DFT results

| Compound | Symmetry | System | observed | Method | Remark | Result |
|---|---|---|---|---|---|---|
| La2Al3C | Imm2 | - | - | DFT (PBEsol) | - | mass per unit volume 4.931 g/cm^3; mean nearest-neighbour distance 2.470 angstrom; unit-cell edge length a 3.854 angstrom; lattice parameter b 9.338 angstrom; unit cell dimension c 6.938 angstrom; average nearest-neighbor distance at the 3-coordinate Al site 2.366 angstrom |
| tetragonal Sc₂PdCu₂ | I4/mmm | - | - | r2SCAN meta-GGA | without LO-TO splitting | top zone-centre optical mode 279 cm-1 |
| half-Heusler HfPdSn | - | - | - | DFT (PBEsol) | - | min. optical phonon freq. at Γ (imag. as negative) 153.6 cm-1 |
| orthorhombic ordered Ni₂Si₀.₅Ge₀.₅ | Imma | - | - | r2SCAN meta-GGA | without LO-TO splitting | top zone-centre optical mode 439 cm-1 |
| cubic Zr₆PtZn | Pm3̄ | - | - | HISS | - | calculated energy gap 0.00 eV |
| Th2N2Se | P-3m1 | - | - | HSE06 hybrid DFT | - | calculated energy gap 2.31 eV |
| rhombohedral ordered Mg₀.₄Hg₀.₂Zn₀.₄O | R3m | under an applied pressure of 3 GPa | - | DFT (PBEsol) | - | min. optical phonon freq. at Γ (imag. as negative) 17.08 cm-1 |
| tetragonal NbAs | I4₁md | - | bulk modulus 179.6 GPa (tetragonal, powder, 300 K, high-pressure XRD) | r2SCAN meta-GGA | - | bulk modulus K 172 GPa |
| CaInVF6 | P312 | - | - | DFT (PBEsol) | doubtful: the gap is so narrow that the bands may be crossed or inverted | calculated energy gap 0.08 eV |
| trigonal BSe | P3̄m1 | - | - | r2SCAN+rVV10 | - | V/N 16.5 Å³/atom |
| tetragonal Sr₂K₂NiO₂Se₂ | I4/mmm | - | - | HISS | - | V/N 21.1 Å³/atom |
| hexagonal RhAl₃ | P6₃/mmc | lattice fixed to that of CoAl₃ | - | r2SCAN meta-GGA | - | D(E) averaged from about 0.2 eV below to about 0.2 eV above EF 0.160 states/eV per atom |
| Hf₂AlN MAX phase | - | - | - | r2SCAN meta-GGA | - | V/N 15.6 Å³/atom |
| TaNiGa | F-43m | +1% biaxial strain in the (001) plane | - | HSE06 hybrid DFT | - | V/N 15.6 Å³/atom |
| monoclinic ordered Cd₀.₅Hg₀.₅Se₀.₂₅S₀.₇₅ | C2 | - | - | PET-MAD-S 1.6 (machine-learned potential) | without LO-TO splitting | top zone-centre optical mode 271 cm-1 |
| rhombohedral LaZnAsO | R3̄m | - | - | DFT (PBEsol) | - | E_f -1.87 eV/atom |
| CoPt2 | Immm | - | - | DFT (PBEsol) | - | V/N 13.7 Å³/atom |
| rhombohedral Hf₂AlC | R3m | - | - | SevenNet-0 (machine-learned potential) | - | bulk modulus K 129 GPa |
| rhombohedral KNO₃ | R32 | - | KNO3 (R3m): volume 15.53 Å³/atom (298 K, diffraction) | PET-MAD-S 1.6 (machine-learned potential) | - | V/N 17.1 Å³/atom |
| tetragonal BaCu₂O₂ | I4₁/amd | [001]–[100] shear strain: +4.5% | - | r2SCAN+D3(BJ) | - | strain-induced change in total energy 1.882 meV atom⁻¹; shear stress τ 0.834 GPa |
| cubic LiVCoAl | F4̄3m | (001) biaxial strain, ε = -1.2% | - | r2SCAN meta-GGA | - | calculated energy gap 0.40 eV |
| CuTiP2 | P4/nmm | - | - | r2SCAN meta-GGA | - | ρ(300 K) 24.8 μΩ-cm |
| rhombohedral MgHfAs₂ | R3̄m | - | - | DFT (PBEsol) | - | E_f -0.77 eV/atom |
| N | C2/c | - | N2 (Pa-3): optical gap 8.5 eV (film, 6 K, VUV absorption) | HSE06+D3(BJ) | doubtful: it relaxed to a cell whose proportions differ from the given one's by over 8% | calculated lowest direct bandgap 9.742 eV |